First-principles data

DFT-PBE run on lanthanum gold silicide (LaAu2Si2) in I4/mmm, No. 139, (100) surface, film thickness 8.8 Å finished: mean distance to the closest neighbouring atom = 2.630 Å, slab thickness between the outermost nuclei = 6.729 Å, shortest interatomic distance = 2.386 Å
DFT-PBE run on clinopyroxene magnesium metagermanate finished: mean atomic volume = 11.3 Å3/atom [experiment: volume = 10.88 Å³/atom (293 K, diffraction)]
PBE+D3(BJ) run on MgSnN2 in R3m finished: mean atomic volume = 14.5 Å3/atom
DFT-PBEsol run on W2S3Se in Cm, No. 8 finished: mh* (harmonic average over directions) = 0.650 m₀
DFT-PBEsol run on silver telluride (Ag4Te3) in R-3m, No. 166, (10-11) surface, film thickness 3.6 Å (remark: doubtful) finished: average DOS within approximately ±0.2 eV of the Fermi level = 0.717 states/eV per atom
DFT (LDA) run on CrPS4 in C2/m, sheet, 2 layers finished: ionization potential (IP) = 5.79 eV
DFT (r2SCAN) run on iron(III) tantalate (FeTaO4) in P2_1/c, No. 14, (001) surface, film thickness 10.2 Å (remark: not the ground state) finished: net magnetic moment μ = 0.83 μB per atom
DFT-PBE run on LiCoO2 in P4/mmm (remark: doubtful) finished: average DOS within approximately ±0.2 eV of the Fermi level = 0.585 states/eV per atom
PET-OMat-S (machine-learned potential) run on manganese mercury sulfide (Mn2HgS3) in Imm2, No. 44, (100) surface, film thickness 8.1 Å finished: surface energy γ = 0.35 J/m^2
DFT-PBEsol run on barium strontium titanium oxide (BaSrTiO4) in I4mm, No. 107, neutral O vacancy (site 1 of 3), supercell of 35 atoms (remark: doubtful: the moment doesn't fit the electron count, so bands are partly filled on this k-mesh) finished: calculated widest gap in the density of states around EF = 2.172 eV, calculated gap between the highest occupied and lowest unoccupied levels = 0.000 eV
DFT-PBEsol run on zirconium disilicide (ZrSi2) in Cmcm, No. 63 finished: formation energy from the elements = -0.76 eV atom⁻¹ [experiment: formation enthalpy = -159.41 kJ/mol (298 K)]
r²SCAN+D3(BJ)-ATM run on tantalum tungsten sulfide (TaWS4) in Cm, No. 8 finished: formation energy from the elements = -1.13 eV atom⁻¹
CHGNet 0.3.0 (machine-learned potential) run on 3R-copper gallium oxide finished: mean atomic volume = 11.4 Å3/atom [experiment: volume = 11.32 Å³/atom (diffraction)]
DFT-PBE run on WTeS in C2/m, sheet, 1 layer finished: conduction-band effective mass = 0.62 m₀
r²SCAN+rVV10 run on HfTiS2Se2 in Cm, No. 8, free-standing 2D crystal, layer number N = 1 finished: cleaving energy = 0.31 J/m^2
PET-OMat-S (machine-learned potential) run on hafnium titanium carbide (HfTiC) in Cmmm, No. 65 (remark: without LO-TO splitting) finished: highest-frequency Γ mode without LO–TO splitting = 630 cm⁻¹
DFT-PBE run on hafnium silicate (HfSiO4) in C2, No. 5 finished: mass density = 3.683 g/cm³, mean distance to the closest neighbouring atom = 1.757 Å, a-axis length = 9.245 Å, cell parameter along the b axis = 5.368 Å, unit-cell edge length c = 9.838 Å, conventional-cell β = 91.88 deg [experiment: HfSiO4 (hafnon, I41/amd): density = 6.97 g/cm³ (calculated from X-ray cell, synthetic)]
DFT-PBE run on titanium vanadium oxide (TiVO4) in P-42_1m, No. 113, (100) surface, film thickness 6.9 Å (remark: doubtful) finished: average DOS within approximately ±0.2 eV of the Fermi level = 0.275 states/eV per atom, spin polarization near the Fermi level = 85.23 %
rVV10 run on GeSb2Se2Te2 in R3m, No. 160, free-standing 2D crystal, layer number N = 1 finished: calculated minimum direct band gap = 0.505 eV
DFT-PBE run on β-AgMgSb finished: calculated electronic band gap = 0.00 eV [experiment: AgMgSb (I-4c2): band gap = 0.16 eV (estimate from experiment)]
RPBE run on SnSi7Ge3C5 in Cm, No. 8 finished: average DOS within approximately ±0.4 eV of the Fermi level = 0.137 states/eV per atom
DFT-PBE run on aluminum antimonide (AlSb) in F-43m, No. 216, neutral interstitial Cu atom, supercell of 32 atoms finished: calculated gap between the highest occupied and lowest unoccupied levels = 0.000 eV
DFT-PBE run on titanium chromium oxide (TiCrO4) in Cmmm, No. 65 finished: formation energy from the elements = -2.40 eV atom⁻¹
DFT (LDA) run on titanium monosilicide (TiSi) in Cmmm, No. 65, (100) surface, film thickness 5.4 Å finished: mean distance to the closest neighbouring atom = 2.614 Å, slab thickness between the outermost nuclei = 3.658 Å, shortest interatomic distance = 2.604 Å
rev-vdW-DF2 run on GST124 (GeSb2Te4) in R3m, No. 160 finished: mean atomic volume = 32.4 Å3/atom
DFT-PBE run on scandium indium gallium nitride (Sc3In2GaN6) in C2/m, No. 12 finished: conduction-band effective mass = 0.07 m₀
PBE+D3(BJ) run on Al2AsPO8 in P222, No. 16, neutral As on the Al site (site 2 of 2), supercell of 24 atoms finished: average displacement of first-nearest-neighbor atoms away from the defect site = 0.211 Å, maximum atomic displacement in the host lattice = 0.233 Å
DFT-PBE run on B1 scandium nitride, (110) surface, film thickness 8.0 Å finished: surface energy γ = 2.78 J/m^2
DFT (LDA) run on In2SeS in P-3m1, No. 164, free-standing 2D crystal, layer number N = 1 finished: conduction-band effective mass = 0.20 m₀
DFT (r2SCAN) run on In2AsBi in P4mm, No. 99, free-standing 2D crystal, 2 layers thick (remark: doubtful) finished: workfunction = 4.17 eV
PW91 run on ramsdellite manganese dioxide in Pnma, No. 62, (001) surface, film thickness 7.0 Å (remark: not the ground state; doubtful: it includes the strain energy of another functional's geometry) finished: surface energy γ = 0.73 J/m^2
DFT-PBE run on AlGa5As6 in P31m finished: formation energy from the elements = -0.36 eV atom⁻¹